First-principles data

Crystal; Symmetry; System; Functional; Remark; V/N [Å^3/atom]; measured
C4 Cl4 S3; P-1, #2; -; r2SCAN+D3(BJ); -; 20.7; volume = 21.18 Å³/atom (180 K, diffraction)
In6 O12 W1; R-3, #148; -; DFT-HSE06; -; 12.3; volume = 12.19 Å³/atom (diffraction)
HfTiSnS6; R-3; R-3 order with 0% unlike pairs; r2SCAN+D3(BJ); -; 21.7; -
C2 N4 Si1; Pn-3m, #224; biaxial ε∥ = +1%, (001) plane; vdW-DF2; -; 21.3; -
Pt5 Si1; P-62m, #189; -; PET-OMat-S (machine-learned potential); -; 15.2; -
Be1 Cd5 Se6; P3m1, #156; -; DFT-r2SCAN; -; 27.0; -
Ta2IrGe2; P4/mbm; -; DFT-PBEsol; -; 15.8; -
B1 C1 Ti4; Imma, #74; -; DFT-PBEsol; -; 13.6; -
Ge2 Ir7 Si2; P3m1, #156; -; DFT-r2SCAN; -; 15.2; -
Ag1 Cu7; P-6m2, #187; -; MACE-MPA-0 (machine-learned potential); -; 12.9; -
full-Heusler MnCo2Sn; -; +2% [110] uniaxial strain; DFT-PBEsol; -; 12.9; unstrained MnCo2Sn (Fm-3m): volume = 13.57 Å³/atom (diffraction)
Br6 C18; Fdd2, #43; under 3 GPa pressure; DFT (LDA); -; 15.7; Br6 C18 (Fdd2) at ambient pressure: volume = 19.28 Å³/atom (150 K, diffraction)
Y4Zn3In; R-3m; -1% biaxial strain in the (11-20) plane; DFT-PBEsol; -; 22.5; -
Ni1 Pd1 Pt2 Sc4; R-3m, #166; under 8 GPa pressure; MACE-MPA-0 (machine-learned potential); -; 16.5; -
O6 Sb1 Sc1 Y2; R3, #146; -; DFT-r2SCAN; -; 13.7; -
LiZrCoPb; P4/nmm; -; r2SCAN+rVV10; -; 16.7; -
H-phase Ti2AlC; -; -2% [1-100] uniaxial strain; DFT-HSE06; -; 13.5; -
Pb2LaNbO6; C2/m; -; DFT-r2SCAN; -; 15.6; -
As1 Ba1 Rb1; P-62m, #189; -; SevenNet-0 (machine-learned potential); -; 38.9; -
Ti3W3C4; P3m1; -; HSE03; -; 12.1; -
C40 VSi2; P6222, #180; -; DFT-PBEsol; -; 12.4; volume = 12.82 Å³/atom (diffraction)
Ir1 Mg3 Ta4; Pmmm, #47; -; DFT-HSE06; -; 17.5; -
Nb3 O8 Ti1; Pmmm, #47; -; DFT-PBEsol; -; 11.4; -
NaTlIn2Cl4; P2/m; -; DFT-r2SCAN; -; 30.1; -
Fe1 Mn6 Pt2; C2/m, #12; -; DFT-PBEsol; "not the ground state; doubtful"; 11.9; -
C5H5Cl3Ti; P21/m, #11; under 1.5 GPa pressure; r2SCAN+D3(BJ); -; 12.8; C5H5Cl3Ti (P21/m) at ambient pressure: volume = 14.71 Å³/atom (296 K, diffraction)
Au1 In1; Pnma, #62; -; r2SCAN+SOC; -; 21.1; -
Br1 Ce2 Cl1 Se2; P-4m2, #115; +2% [001] uniaxial strain; PET-OMat-S (machine-learned potential); -; 26.4; -
Al4 Cu1 Mn3; Pmmm, #47; biaxial ε∥ = +1.2%, (001) plane; SevenNet-l3i5 (machine-learned potential); -; 12.9; -
Ca2 N3 P1 Sn1 Ti1; Pm, #6; biaxial ε∥ = -2.4%, (001) plane; DFT-HSE06; -; 14.4; -
Al1 Bi3 Cd3 Ga2 Te3; Cc, #9; -; PET-MAD-S 1.6 (machine-learned potential); -; 33.7; -
Hg3 Pb1 Se3 Te1; Cm, #8; -; DFT-PBEsol; -; 29.9; -